## y-Y₂Si₂O₇, (101) face
r2SCAN results
specific surface energy: 1.10 J/m^2

## orthorhombic BiInO₄ (space group Cmmm, #65)
HSE06+D3 results
atomic volume: 12.9 Å^3/atom

## cubic Sm₃Cu₃Sb₄ (space group I-43d, #220), silicon interstitial
r2SCAN, against HSE06's band edges results
remark: 4f levels left out
donor depth below E_c: 0.17 eV
depth of the deepest CTL from the closest band edge: 0.17 eV

## chalcopyrite MgSiN₂, (101) face
r2SCAN results
specific surface energy: 2.71 J/m^2

## orthorhombic NaSrFeF₆ (space group P2₁2₁2₁, #19)
r2SCAN+U results
atomic volume: 14.4 Å^3/atom
measured: volume 14.51 Å³/atom (diffraction)

## Rh8Sb23 (space group Pm), no spin
r2SCAN results
formation energy: -0.35 eV atom⁻¹

## monoclinic CuC₆O₄N₆H₄ (space group P2₁/c, #14)
r2SCAN+rVV10 results
bulk modulus B_0: 25 GPa

## hexagonal SrMg₆In₄ (space group P-6m2, #187)
r2SCAN+rVV10 results
elongation of the Wulff shape: 1.15
ECS flatness: 1
percentage area of the main crystallographic form in the equilibrium habit: 49 %
average surface energy of the equilibrium crystal shape: 0.755 J/m^2
E_form (5 nm NP): -0.081 eV atom⁻¹
Wadell sphericity of the Wulff polyhedron: 0.96

## monoclinic SrHf₁₅Si₁₆ (space group Cm, #8)
r2SCAN results
shear modulus G: 91 GPa
modulus of elasticity in tension: 227 GPa

## Ca2VO3 (space group P-3m1), neutral O vacancy
r2SCAN+U results
vacancy-induced change in total magnetic moment: 0.00 μB

## tetragonal ordered AgMg₀.₁₂₅Zn₁.₈₇₅AlO₄ (space group I-4, #82)
r2SCANh results
calculated electronic band gap E_g with SOC included: 1.65 eV
density: 5.59 g/cc
E_compound − E_competing phases: 90 meV per atom

## triclinic La₂MgCrO₆ (space group P-1, #2)
r2SCAN results
density: 6.37 g/cc
E_compound − E_competing phases: -9 meV per atom
cohesive energy E_c: 6.20 eV atom⁻¹